Calculated properties

compound; symmetry; case; functional; remark; result; measured
W₂VCrN₄; Pmm2; uniaxial [100] strain of +1%; MACE-MPA-0 (machine-learned potential); -; volume 9 Å³/atom; -
ordered AlP₀.₅As₀.₅; R3m; uniaxial ε_[0001] = +1%, ε⊥ = 0; GGA-PBEsol; -; "lowest optical phonon at the zone centre (negative if imaginary) 87.43 cm⁻¹; mean electronic relative permittivity 8.977"; -
Al8P3As5; R3m; -; GFN1-xTB (tight binding); -; volume 22 Å³/atom; -
MgZn₂O₃; Cc; -; SevenNet-l3i5 (machine-learned potential); -; energy relative to the Imm2 order 0.062 meV/atom; -
Sr₂ZnN₂; I4/mmm; (001) plane strained biaxially by +2%, remaining dimensions unchanged; HSE06@PBE; -; computed smallest direct gap 1.751 eV; -
Li2Fe12P7; P-6; -; GGA-PBE; -; net magnetic moment 0.5 μB/atom; -
GeSiS₂Se₂; C2; uniaxial [001] strain of -0.5%; LDA; -; static dielectric constant 10; -
Zn₃S₂Se; P6₃mc; -; PET-OMat-S (machine-learned potential); -; volume 21 Å³/atom; -
inverse spinel Fe₃O₄; -; at 8 GPa; GGA-PBE; -; net magnetic moment 0.6 μB/atom; Fe3O4 (Fd-3m) at ambient pressure: saturation moment per atom = 0.586 μB (approximate)
RbLiTa₂O₆; R3m; -; GGA-PBE; -; volume 13 Å³/atom; -
fluorite-type LuH₂; -; (110)-plane biaxial strain: +1.5%; r²SCAN; -; computed band gap 0.0 eV; unstrained LuH2 (Fm-3m): band gap = 0 eV (a metal, no gap)
ordered Sc₀.₅Al₀.₅N; P4/mmm; -; MACE-MPA-0 (machine-learned potential); -; lowest optical phonon at the zone centre (negative if imaginary) 120.6 cm⁻¹; -
Rb4SnS4; P-43m; -; PET-MAD-S 1.6 (machine-learned potential); -; volume 34 Å³/atom; Rb4SnS4 (P-43n): volume = 33.81 Å³/atom (294 K, diffraction)
In₂AlSb₃; Cm; -; rev-vdW-DF2; -; volume 34 Å³/atom; -
Sc₂Ag₂Sn; P4/mbm; -; PET-OMat-S (machine-learned potential); -; volume 21 Å³/atom; -
cuprite (Cu₂O); -; -; PBE+D3(BJ); -; volume 13 Å³/atom; volume = 12.96 Å³/atom (diffraction)
AsI₃; R3̄; at 1.5 GPa; rev-vdW-DF2; -; volume 34 Å³/atom; AsI3 (R-3) at ambient pressure: volume = 40.19 Å³/atom (diffraction)
In₂AlP₃; I4̄m2; -; GFN1-xTB (tight binding); -; "shear modulus (Hill average) 27.44 GPa; Young's modulus (Hill average) 72.83 GPa; elastic constant C11 113.2 GPa; elastic constant C12 42.41 GPa; elastic constant C13 58.02 GPa; elastic constant C33 88.55 GPa"; -
BaSnBr₄; P4/nmm; with the lattice vectors of PbSnBr₄; HSE06@PBE; -; computed band gap 3.3 eV; -
SnGeSSe; R3m; -; PET-OMAD-S (machine-learned potential); -; "elastic constant C44 37.33 GPa; Poisson's ratio (Hill average) 0.266; longitudinal speed of sound in a polycrystal 3.802 km/s; transverse speed of sound in a polycrystal 2.148 km/s; elastic Debye temperature 250.8 K"; -
Ru4GeSi3; R3; -; MACE-MPA-0 (machine-learned potential); -; volume 14 Å³/atom; -
Zr₂TiPtSi₄; Pm; (100)-plane biaxial strain: -1%; GGA-PBEsol; -; density of states within about 0.2 eV of the Fermi level 0.437 states/eV per atom; -
TaP; P6̄m2; -; GGA-PBEsol; -; density of states within about 0.2 eV of the Fermi level 0.147 states/eV per atom; -
hcp Sc; -; (101̄0)-plane biaxial strain: +1.5%; r²SCAN; without LO-TO splitting; highest zone-center phonon frequency 224 cm-1; unstrained Sc (P63/mmc): highest zone-centre phonon = 230.5 cm⁻¹ (inelastic neutron scattering)